[GFN1-xTB (tight binding)] Pd (Fm-3m): cell volume per atom = 15.8 Å³ per atom; vs expt.: volume 14.75 Å³/atom (diffraction)
[revPBE] CeZr3 (Pm-3m): cell volume per atom = 25.1 Å³ per atom
[PBE+D3(BJ)] ZnAl₂SnO₆ (P-3m1): formation energy from the elements = -2.16 eV per atom
[GW (G0W0 from PBEsol)] MgZnO₂ (P-6m2), uniaxial strain ∥ [0001]: -0.8%: theoretical band gap = 3.01 eV; vs expt.: Mg0.5Zn0.5O (alloy): band gap 4.5 eV (film)